First-principles data

cubic Gd3AlGe (Pm-3m, No. 221)
functional: PBE
maximum local spin moment: 6.817 μ_B

orthorhombic Ag2FeGaF7 (Imma, No. 74)
functional: PBE+U
maximum local spin moment: 3.780 μ_B

rhombohedral MnZnO3 (R32, No. 155), -3% biaxial strain in the (0001) plane
functional: PBEsol
maximum local spin moment: 2.207 μ_B
mean in-plane stress σ∥ (positive = tensile): -10.95 GPa

triclinic KMnSiO4 (P1, No. 1)
functional: r²SCAN
maximum local spin moment: 3.650 μ_B

cubic K2AgFeF6 (Fm-3m, No. 225), +2% uniaxial strain along [111], other dimensions held
functional: PBE+U
remark: not the ground state
maximum local spin moment: 4.347 μ_B

orthorhombic LiFeAsO4 (Pnma, No. 62), on the lattice of LiFePO4
functional: LDA
maximum local spin moment: 3.557 μ_B

LiCrGeO4 (Pnma)
functional: PBE+U
maximum local spin moment: 2.950 μ_B

rhombohedral TiGaCl6 (R3, No. 146)
functional: LDA
maximum local spin moment: 0.603 μ_B

orthorhombic K2MnSi2O6 (C2221, No. 20)
functional: PBE+U
maximum local spin moment: 4.570 μ_B

trigonal BaCr2Si2O8 (P-3m1, No. 164)
functional: r²SCAN
maximum local spin moment: 2.770 μ_B

ZnCr2O4 (Fd-3m), -1.2% biaxial strain in the (001) plane
functional: r²SCAN
remark: not the ground state
maximum local spin moment: 2.442 μ_B
elastic strain energy: 2.552 meV per atom
mean in-plane stress σ∥ (positive = tensile): -3.312 GPa

CuCrS2 (R3m), +3% biaxial strain in the (0001) plane, other dimensions held
functional: HSE06
maximum local spin moment: 3.109 μ_B
experiment: unstrained CuCrS2 (R3m): ordered moment = 2.37 μB (for Cr, by neutron diffraction)